cubic NaCu3TiSe4 in P-43m, temperature: 300, bands: hse06, carriers: electrons, doping: 19 / strained cells' stresses (r²SCAN) / longitudinal modulus, as AMSET was given it: 63 GPa
tetragonal Fe3S in P4/nmm / r²SCAN / formation energy: -0.12 eV/atom
(101) monoclinic Ca2HfSnN4 surface in C2/m / r²SCAN+rVV10 / ionization energy: 3.71 eV
FeCoPt2 in P4/mmm / GGA-PBEsol / phonon-limited resistivity at 300 K along the best direction: 4.00 μΩ cm / mean spin polarisation of a current that phonons alone scatter: 87 % / size of the mean spin polarisation of a current that phonons alone scatter: 87 % / largest spin polarisation along any direction of a current that phonons alone scatter: 89 %
MgAl2TiO6 in R3, temperature: 300 / Boltzmann equation in r²SCAN+U / mean lattice thermal conductivity at 300 K by the Boltzmann equation in r2SCAN+U: 14.63 W/(m K) / lattice thermal conductivity in its worst direction at 300 K by the Boltzmann equation in r2SCAN+U: 14.25 W/(m K) / ratio of the best direction's lattice thermal conductivity to the worst's at 300 K by the Boltzmann equation in r2SCAN+U: 1.08 / mean width of the phonons, as a share of their frequency, at 300 K by the Boltzmann equation in r2SCAN+U: 1.28 % / share of the lattice thermal conductivity that is tunnelling between modes at 300 K by the Boltzmann equation in r2SCAN+U: 3.48 %
1T-hafnium disulfide / HSE06+D3 / formation energy: -1.77 eV/atom
trigonal K2BaS2 in P-3m1 / HSE / net magnetic moment: 0.00 μB/atom
orthorhombic Cd2PI in P2_12_12_1 / r²SCAN / volume: 33.4 Å³/atom
LiNbO3-type ZnSnO3 in R3c / r²SCAN / density: 6.86 g/cm³ / energy above competing phases: 32 meV/atom / cohesive energy: 4.39 eV/atom
(10-11) hexagonal ScBeSi surface in P6_3/mmc / r²SCAN / surface energy: 1.80 J/m2
Hf4ZrAl3C7 in P3m1 / phonons alone in PBEsol, at 300 K, with spin-orbit coupling / phonon-limited resistivity at 300 K, with spin-orbit coupling: 23.36 μΩ cm / mean free path of electrons at 300 K, with spin-orbit coupling: 19.5 nm
rhombohedral Ca2Mg2(CN2)N2 in R-3m / an optimally tuned hybrid / computed band gap: 4.62 eV
(170) orthorhombic Ta5W4B2 surface in Cmmm / r²SCAN / work function: 4.65 eV
orthorhombic GaAlO3 in Pna2_1 / HSE / computed band gap: 5.45 eV; vs observed: GaAlO3 (alloy, R-3c): band gap 6.45 eV (film, XPS energy-loss onset)
ZB gallium arsenide / r²SCAN / volume: 22.7 Å³/atom; vs observed: volume 22.59 Å³/atom (diffraction)
trigonal CsCuO in P-3m1 / r²SCAN+U / bulk modulus: 24 GPa
triclinic AgBe3AlTe5 in P1 / r²SCAN+rVV10 / volume: 25.3 Å³/atom
triclinic KNaV2Mo2O12 in P1 / r²SCAN+rVV10 / volume: 12.7 Å³/atom
(100) monoclinic TlV3O8 surface in P2_1/m / r²SCAN / ionization energy: 6.98 eV
K2CuCdSiAs3 in Pm, (010) surface / r²SCAN+rVV10 / surface energy: 0.34 J/m2
(100) monoclinic Y2B5 surface in P2_1/c / r²SCAN / surface energy: 2.07 J/m2
rhombohedral Be2PF in R-3m / r²SCAN+rVV10 / shear modulus: 61 GPa / Young's modulus: 150 GPa
monoclinic Sc9Mo11Ge4Si12 in Pm / r²SCAN / shear modulus: 104 GPa / Young's modulus: 259 GPa
KAsTeS in Cc / r²SCAN / electronic permittivity by r2SCAN: 7.43